First-principles data

r²SCAN run on LiTi3O6 (C2/c, No. 15) finished: formation enthalpy = -3.14 eV/atom
r²SCAN run on ThCr2B6 (Immm, No. 71) finished: formation enthalpy = -0.56 eV/atom
r²SCAN run on Ga2AlTe3 (C2/m) finished: formation enthalpy = -0.46 eV/atom
HSE06 run on Li2ZnGeS4 (I-4, No. 82) finished: formation enthalpy = -1.01 eV/atom
r²SCAN run on LiLuO2 (I41/amd) finished: formation enthalpy = -3.17 eV/atom
r²SCAN run on kappa-phase Hf9W4Co finished: formation enthalpy = -0.11 eV/atom
HSE06 run on barium metaniobate (Pbam, No. 55) finished: formation enthalpy = -2.96 eV/atom
r²SCAN run on SrCaPb2O6 (Pmc21, No. 26) finished: formation enthalpy = -1.93 eV/atom
r²SCAN run on RbYO2 (R-3m, No. 166) finished: formation enthalpy = -2.96 eV/atom
r²SCAN+rVV10 run on Sc5As4Te (Immm, No. 71) finished: formation enthalpy = -1.57 eV/atom
r²SCAN run on Ac3N2 (R-3m) finished: formation enthalpy = -1.00 eV/atom
r²SCAN run on BaIn2Te4 (Cccm) finished: formation enthalpy = -0.98 eV/atom
r²SCAN run on lanthanum nickel manganese oxide (P21/c, No. 14) finished: formation enthalpy = -2.84 eV/atom
r²SCAN run on Ti2V2Ni (I4/mmm, No. 139) finished: formation enthalpy = -0.17 eV/atom
revTPSS run on B2 ruthenium monoaluminide (Pm-3m, No. 221) finished: formation enthalpy = -0.63 eV/atom [observed: formation enthalpy -124 kJ/mol (give or take 0.017, by direct synthesis calorimetry)]
r²SCAN+rVV10 run on La5N4H (C2/m, No. 12) finished: formation enthalpy = -1.42 eV/atom
r²SCAN run on UHTe (P-6m2, No. 187) finished: formation enthalpy = -0.96 eV/atom
r²SCAN+rVV10 run on triclinic disilver dimolybdate finished: formation enthalpy = -1.62 eV/atom
r²SCAN run on BaLa8Ir5 (C2/m, No. 12) finished: formation enthalpy = -0.67 eV/atom
r²SCAN run on AgCuCdSiS4 (I-4, No. 82) finished: formation enthalpy = -0.60 eV/atom
r²SCAN run on rhombohedral praseodymium orthoaluminate finished: formation enthalpy = -3.56 eV/atom
r²SCAN+rVV10 run on SrSe3 (Pc, No. 7) finished: formation enthalpy = -1.15 eV/atom
r²SCAN run on Sc4C2S (R-3m, No. 166) finished: formation enthalpy = -1.14 eV/atom
r²SCAN run on VFe14Al (Cmmm, No. 65) finished: formation enthalpy = -0.08 eV/atom
r²SCAN run on Ba2Y2O5 (Pbam) finished: formation enthalpy = -3.35 eV/atom
HSE06 run on Zn2SnSiN4 (Pmn21, No. 31) finished: formation enthalpy = -0.41 eV/atom
PBEsol run on ScNi2In (Fm-3m) finished: formation enthalpy = -0.48 eV/atom
r²SCAN run on Ti3PbC2 (P63/mmc, No. 194) finished: formation enthalpy = -0.81 eV/atom
r²SCAN run on ScNbGe (P4/nmm), no spin finished: formation enthalpy = -0.71 eV/atom
r²SCANh run on Sr3Ga2O6 (I4/mmm, No. 139) finished: formation enthalpy = -2.66 eV/atom
r²SCAN run on Ca3IrO6 (R-3, No. 148) finished: formation enthalpy = -2.38 eV/atom
r²SCAN run on Ba4LaO5 (I4, No. 79) finished: formation enthalpy = -2.84 eV/atom